With PBE, we obtain for a nanosheet of NbSe2 (niobium diselenide) (two layers, parallel, Se over Se) a work function of 5.5 eV. With PET-OMAD-S (machine-learned potential), we obtain for SnMgSi2N4 (space group Cm) a cell volume per atom of 12 A^3/atom. With LDA, we obtain for TaWGeSi3 (space group #8) (remark: doubtful: it includes the strain energy of another functional's geometry) a heat of formation of -0.4 eV per atom. Calculations on ZrPtGe (space group #216) with PBEsol yield a heat of formation of -1.0 eV per atom. Calculations on α-titanium with TPSS (remark: doubtful: the average over energy may be far from the value at the Fermi level itself, and can even change the other way) yield a density of electronic states g(E) within roughly 0.4 eV on either side of the Fermi level of 1.164 states/eV per atom. With PBEsol, we obtain for Co2Ni2GeSi3 (space group #6) a density of electronic states g(E) within roughly 0.4 eV on either side of the Fermi level of 0.355 states/eV per atom. With r2SCAN+rVV10, we obtain for NbSTe (space group #160) (remark: doubtful: it includes the strain energy of another functional's geometry) a heat of formation of -0.9 eV per atom. With PBEsol, we obtain for rocksalt hafnium nitride (remark: doubtful) a nearest-neighbor distance averaged over all atoms of 2.253 Å. Measurements on Pt (Fm-3m) find a volume of 15.08 Å³/atom (diffraction). With EAM (force field), we obtain for face-centered cubic platinum a cell volume per atom of 15 A^3/atom. With rev-vdW-DF2, we obtain for a sheet of TaS2 (two layers, parallel, S over S) a density of electronic states g(E) within roughly 0.2 eV on either side of the Fermi level of 0.757 states/eV per atom and an adhesion energy between the two layers of 0.275 J/m^2. Experimentally, YNbO4 (monoclinic fergusonite, C2/c) has a band gap of 4.55 eV (powder, UV-vis diffuse reflectance). With HSE06@PBE, we obtain for YNbO4 (yttrium niobate) (space group #13) a calculated band gap of 5.4 eV. Calculations on InBAl2Sb2P2 (space group Pmm2) with MACE-MPA-0 (machine-learned potential) yield a bulk modulus K of 71 GPa. Calculations on NbMoTiVSi4 (space group Pmm2) (2 + 2 superlattice) with PBEsol yield a density of electronic states g(E) within roughly 0.4 eV on either side of the Fermi level of 0.589 states/eV per atom. Calculations on Cs2CdPbF6 (space group #166) (2 + 2 superlattice) with LDA yield a cell volume per atom of 19 A^3/atom. With PBE+D4, we obtain for a sheet of Bi2Se3 (two layers, parallel, Se over a deeper Se) an electron affinity χ of 5.1 eV. Calculations on HfZrTi2Nb2N6 (space group #156) (1 + 1 superlattice) with PBEsol yield a heat of formation of -1.7 eV per atom.